{"formula": "CdBe₃S₃Se", "sg": "Pmm2", "case": "uniaxially strained by +3% along [100]", "xc": "TASK", "theoretical smallest direct gap [eV]": 3.897}
{"formula": "MgYAu₂Cd₂", "sg": "P-3m1", "case": "(0001) in-plane biaxial strain of +1%", "xc": "PET-MAD-S 1.6 (machine-learned potential)", "energy relative to the unstrained cell [meV/atom]": 2.392, "mean in-plane stress, positive in tension [GPa]": 1.774}
{"formula": "NaLi3Sr2Se4", "sg": "Cm", "xc": "DD-RSH-CAM", "theoretical band gap [eV]": 4.68}
{"formula": "Ag₂ZnGeS₂Te₂", "sg": "Fmm2", "xc": "HSE06", "remark": "doubtful: the gap is so narrow that the bands may be inverted", "hole mass (harmonic mean over directions) [m_e]": 0.464}
{"formula": "Ir₃CuAl₄", "sg": "P4/mmm", "xc": "PBEsol", "volume [Å³/atom]": 13.2}
{"formula": "LuHBrI", "sg": "P6₃mc", "xc": "r2SCAN+D3(BJ)", "mean electron effective mass [m_e]": 0.72}
{"formula": "IrGe", "sg": "R-3m", "xc": "PBEsol", "elastic constant C13 [GPa]": 138.3, "elastic constant C33 [GPa]": 261.4, "elastic constant C44 [GPa]": 61.72, "Drude plasma energy (mean over directions) [eV]": 6.282, "Drude plasma energy (in the basal plane) [eV]": 7.151, "Drude plasma energy (along c) [eV]": 4.015}
{"formula": "Ti₂Al₃", "sg": "P4/m", "xc": "r2SCAN", "lattice constant a [Å]": 6.291, "lattice constant c [Å]": 4.017, "density [g/cm³]": 3.691, "mean distance to the nearest neighbour [Å]": 2.709}
{"formula": "Zn₃InSnSe₂", "sg": "R-3m", "xc": "PBEsol", "remark": "without LO-TO splitting", "highest zone-center phonon frequency [cm-1]": 182}
{"formula": "ScInN₂", "sg": "Amm2", "xc": "PET-OMAD-S (machine-learned potential)", "bulk modulus [GPa]": 180}
{"formula": "lanthanum oxybromide", "sg": "P4/nmm", "xc": "r2SCAN", "volume [Å³/atom]": 21.9, "lab value": "volume 21.31 Å³/atom (diffraction)"}
{"formula": "MoCd₄", "sg": "Im-3m", "case": "with the lattice vectors of MoIn₄", "xc": "WC", "remark": "without LO-TO splitting", "highest zone-center phonon frequency [cm-1]": 241}